First-principles data

HfMo3Cr2N6 [P3m1] was studied in MACE-MPA-0 (machine-learned potential), where its V/N equals 9.9 Å3/atom.
Within PET-MAD-S 1.6 (machine-learned potential), Al13C2 [R-3m] is found to have a V/N of 20.8 Å3/atom.
Within BEEF-vdW, ZrPd6Bi [P4/mmm] is found to have a V/N of 17.5 Å3/atom.
LaCuGa3 [I4mm] (+2% uniaxial strain along [110]) was studied in MACE-MPA-0 (machine-learned potential), where its V/N equals 19.8 Å3/atom. In the lab, unstrained LaCuGa3 (I4mm) shows a volume of 19.17 Å³/atom (293 K, diffraction).
Within PET-OMat-S+D3(BJ) (machine-learned potential), C4H8Cl2N8Zn [P21/c] (P = 6 GPa) is found to have a V/N of 9.3 Å3/atom. Measurements on C4H8Cl2N8Zn (P21/c) at ambient pressure find a volume of 12.12 Å³/atom (293 K, diffraction).
Sb2Te3 [P-3m1] (+2% uniaxial strain parallel to [1-100]) was studied in r²SCAN+D3(BJ), where its V/N equals 33.6 Å3/atom. In experiments on unstrained Sb2Te3 (R-3m), the volume is 31.97 Å³/atom (302 K, diffraction).
Ta2MoGe2Si4 [C2] (P = 6 GPa) was studied in DFT-PBEsol, where its V/N equals 14.1 Å3/atom.
Within DFT-PBEsol, Mn2Rh5Cu [I4/mmm] (remark: not the ground state) is found to have a V/N of 13.0 Å3/atom.
Within DFT (r2SCAN), Ga5N2P2As [Imm2] (-2% uniaxial strain parallel to [010]) is found to have a V/N of 16.5 Å3/atom.
Mg3Y2Co2 [C2/m] (+1.5% biaxial strain parallel to (010)) was studied in DFT-PBEsol, where its V/N equals 20.3 Å3/atom.
Within DFT (r2SCAN), Mn3Si [P63/mmc] (all spins aligned parallel) (remark: doubtful) is found to have a V/N of 13.0 Å3/atom. Measurements on Mn3Si (Fm-3m) find a volume of 11.67 Å³/atom (diffraction).
pyrochlore La2Sn2O7 (+3% uniaxial strain parallel to [110]) was studied in hybrid DFT (HSE06), where its V/N equals 14.1 Å3/atom.